Calculated properties

Formula, Space group, System, Functional, Atomic volume [Å³ per atom], experiment
HgGa4As4S, R3m, -, PET-OMat-S (machine-learned potential), 24.4, -
MnNb2O6, P42/mnm, -, r2SCAN+rVV10, 11.6, MnNb2O6 (Pbcn): volume = 11.73 Å³/atom (diffraction)
Nb2Pd, P4/nmm, -, SevenNet-l3i5 (machine-learned potential), 17.4, -
Mg4ScAg5, P4/mmm, -, PET-OMat-S (machine-learned potential), 18.9, -
CsCl-type AgSc, -, +0.5% biaxial strain in the (001) plane, PET-OMat-S (machine-learned potential), 20.3, unstrained AgSc (Pm-3m): volume = 19.86 Å³/atom (diffraction)
EuNiCu2, R3m, -, r2SCAN, 17.9, -
Ti3Cr2C2N3, I4mm, at 4 GPa, PBEsol, 8.9, -
CrMoN2, P4/mmm, at 6 GPa, PBEsol, 9.1, -
Bi4SnSe4, C2/m, -, r2SCAN, 32.1, -
Zr3V2C3N2, I4/mmm, -, MACE-MPA-0 (machine-learned potential), 11.4, -
V2MoSi2, P4/mbm, -, BEEF-vdW, 13.6, -
BaP2O4H4, Ccce, +0.5% uniaxial strain along [001], MACE-MPA-0+D3(BJ) (machine-learned potential), 13.7, "unstrained BaP2O4H4 (Ccce): volume = 13.64 Å³/atom (296 K, diffraction)"
CS2, Pbcn, at 1 GPa, optB88-vdW, 23.4, -
Y4CoNi3Sn2, Cm, -0.5% biaxial strain in the (010) plane, r2SCAN, 20.1, -
Mg5S2SeTe2, Cm, -, PBEsol, 27.1, -
Mg4RuCu3, P4/mmm, -, PBEsol, 14.9, -
ordered HfIrCoIn0.5Ga0.5, P-4m2, +2% biaxial strain in the (001) plane, PBEsol, 15.6, -
Ti4MoGeSi2, Imm2, +2.4% biaxial strain in the (001) plane, HSE06, 15.3, -
NbSeSH, R3m, -3% uniaxial strain along [11-20], rVV10, 16.1, -
Sc2TaNbO8, Pnc2, -, PBEsol, 11.5, -
Nb2Co3Al3, P4mm, -, MACE-MPA-0 (machine-learned potential), 13.9, -
C28H10F8Se4, P21/c, -, r2SCAN+D3(BJ), 11.7, -
Ag2SiSe3, Cc, at 6 GPa, PBEsol, 20.2, -
Ag5Au3, Amm2, -, PET-OMat-S (machine-learned potential), 17.8, -
VMo3, Fm-3m, at 2.5 GPa, PBEsol, 14.6, -
Zr2SnSe6, C2/m, -, BEEF-vdW, 29.3, -
CaFeF5, Immm, -, SevenNet-0 (machine-learned potential), 15.4, CaFeF5 (P21/c): volume = 14.11 Å³/atom (diffraction)
Ta8Nb2Pd, C2/m, -, PBEsol, 17.3, -
ordered Mg0.5Cd0.5Te, P-4m2, -, AM05, 34.3, -
IrAl8, I4/mmm, at 20 GPa, PBEsol, 13.4, -
ordered Si0.5Ge0.4Sn0.1, Imm2, -2.4% uniaxial strain along [001], PET-OMat-S (machine-learned potential), 22.8, -
CoPd3, R-3m, at 15 GPa, PBEsol, 12.9, -